Simulation summary

* CuAl2-type FeSn2, (101) face: RPBE DFT-RPBE OH adsorption energy 0.13 eV, DFT-RPBE OOH adsorption energy 3.41 eV, DFT-RPBE adsorption energy of OH relative to that of OOH -3.282 eV
* Cs3GaO3 (C2/m, No. 12): an optimally tuned hybrid (PBE-based) optimally tuned short-range exact-exchange fraction 24.3 %, mean-square spread of the Wannier orbital chosen for optimal tuning 2.22 Å²
* SrIn2Te2Se2 (Cccm), V on In's site: the study of a defect in HSE06 (with r2SCAN+rVV10's lattice and size correction) donor level below the CBM (HSE06) 1.96 eV, HSE06 defect acceptor level above the VBM 1.59 eV, deepest defect transition level measured from the nearer of the VBM and CBM (HSE06) 0.59 eV
* CaLa2Bi2 (P4/mbm, No. 127): DFT (PBEsol) magnetic moment 0.00 μB/atom
* tetradymite (Bi14Te13S8): r2SCAN+D4 G 16 GPa, elastic modulus 41 GPa
* CaLa2Te4 (I-42d, No. 122): r2SCAN meta-GGA lowest antisite pair formation energy 0.06 eV
* Y2O2(TeO3) (P21/c, No. 14): r2SCAN meta-GGA incompressibility 62 GPa
* Fe4Ni3 (P-1, No. 2): r2SCAN+rVV10 G 65 GPa, elastic modulus 175 GPa
* TlPaO3 (Pm-3m, No. 221): r2SCAN meta-GGA calculated density 9.57 g/cm³, formation energy ΔEcp relative to the most competing phases -44 meV atom⁻¹, cohesive energy 6.34 eV per atom
* Bi(N3)3 (P-1): r2SCAN meta-GGA atomic volume 14.2 A^3/atom
* AuSnSb (P213), no spin: r2SCAN+rVV10 calculated density 9.86 g/cm³, cohesive energy 3.47 eV per atom, density of states at the Fermi level 0.305 per eV per atom
* La3Pt8Ga3 (C2/m, No. 12): r2SCAN+rVV10 G 39 GPa, elastic modulus 106 GPa
* Y5AsS4 (Immm, No. 71), neutral vacancy on the S sublattice, S-rich conditions: r2SCAN meta-GGA formation energy E_f 4.56 eV
* TaMoN (P4/nmm, No. 129), (001) face: r2SCAN+rVV10 surface energy 1.79 J/m2
* BaGa2As2 (P21/c, No. 14): derived from HSE06, and from the study of doping limits (r2SCAN, against HSE06's band edges) Fermi energy range ΔEF between the two doping limits 1.91 eV
* orthorhombic perovskite CsSrCl3, (001) face: r2SCAN+rVV10 surface energy 0.35 J/m2
* HfNbC (Pmn21, No. 31), interstitial Mg atom: r2SCAN meta-GGA E_bind (single Mg interstitial) -4.36 eV, insertion voltage V_ins (one Mg atom added) -2.18 V, V(host + one Mg atom) − V(host) 12.7 Å3, change in total magnetization of the cell upon insertion of one Mg atom 0.00 μB
* Bi6NpO12 (R-3, No. 148): r2SCAN meta-GGA formation energy -1.69 eV per atom
* Pt2BiSb (P-6m2, No. 187): r2SCAN+rVV10 formation energy -0.33 eV per atom
* Ca3Al2O6 (R3): HSE06 hybrid DFT atomic volume 13.8 A^3/atom [experiment: Ca3Al2O6 (Pm-3m): volume 13.43 Å³/atom (diffraction)]
* Y3ScO (Pm-3m, No. 221): r2SCAN+rVV10 G 39 GPa, elastic modulus 98 GPa
* NbMnIr (Imma, No. 74): r2SCAN meta-GGA calculated Eg 0.00 eV
* Zn2FeSbO6 (R3, No. 146): HSE06 (on a learned potential's structures, which DFT didn't relax again where its forces were small, with any size correction from that potential's own relaxations, and in HSE06's lattice) (remark: here with no correction for the supercell's size) HSE06 migration barrier of interstitial Cu along the lowest-energy path 0.307 eV
* Mg3HgTe4 (I-42m, No. 121): HSE06 hybrid DFT calculated minimum direct band gap 2.30 eV
* TiRhGe (Ima2, No. 46), (231) face: r2SCAN meta-GGA surface energy 1.67 J/m2
* Na2BaSnS4 (I-42m, No. 121): HSE06 hybrid DFT calculated minimum direct band gap 3.68 eV, calculated E_gap with SO coupling 3.63 eV, calculated density 3.34 g/cm³, formation energy ΔEcp relative to the most competing phases -14 meV atom⁻¹ [experiment: Na2BaSnS4 (tetragonal, I-42d): band gap 3.27 eV (single crystal), density 3.498 g/cm³ (single crystal, calculated from X-ray cell)]
* ZnAl2O4 spinel: DD-RSH-CAM with spin-orbit coupling calculated Eg 7.99 eV
* SrPd2Al9 (I41/amd, No. 141), (001) face: r2SCAN meta-GGA surface energy 0.81 J/m2
* Ca3BN3 (P4/mmm, No. 123): GW (G0W0@r2SCAN) calculated Eg 1.72 eV
* CoCu3Si8P12 (P1, No. 1): r2SCAN meta-GGA highest magnetic moment on any atom 1.53 μB, net magnetization 0.00 T, energy gain of the FM state over the most stable alternative spin configuration -20 meV per magnetic atom
* RbKMn2Ga4(PO4)6·4H2O (C2, No. 5): r2SCAN+U G 32 GPa, elastic modulus 84 GPa
* Zr6Co2N (P21/c), (10-3) surface, no spin: r2SCAN meta-GGA workfunction 3.75 eV